Calculated properties

According to r²SCAN, K2Sr8Si3S5 (Fmm2) (at 1 GPa) (remark: doubtful: the average over energy may be far from the value at the Fermi level itself, and can even change the other way) has a density of states N(E) averaged over approximately E_F ± 0.4 eV of 0.466 states/eV per atom.
According to HSE06@PBE, ordered W0.5Mo0.5Se2 (P-3m1) has a calculated band gap of 1.19 eV. Measurements on W0.5Mo0.5Se2 (monolayer, P63/mmc) find an optical gap of 1.57 eV (monolayer, 300 K, photoluminescence).
At the PBE level, cubic CsHgCl3 (-1.5% uniaxial strain along [110]) shows a crystal density of 4.654 g/cm3, an average nearest-neighbor distance of 2.908 Å, a shortest Hg nearest-neighbour distance of 2.689 Å, a maximum distance from Hg to its first-shell neighbors of 2.714 Å and a mean strain normal to the load axis of 0.564 %.
According to mBJ, manganese thiophosphate (MnPS3) (C2/m) has a magnetization M of 0.00 μB/atom.